| formula | symmetry | system | functional | computed E$_g$ [eV] | experimental value |
|---|---|---|---|---|---|
| InGaN2 | P3m1 | at 6 GPa | GW (G0W0 from PBE) | 1.13 | In0.5Ga0.5N (alloy, wurtzite, P63mc): band gap 1.75 eV (film, 295 K, optical absorption) |
| Cu$_2$AsCl | P3m1 | (0001) in-plane biaxial strain of +2% | DFT (PBE) | 0.00 | - |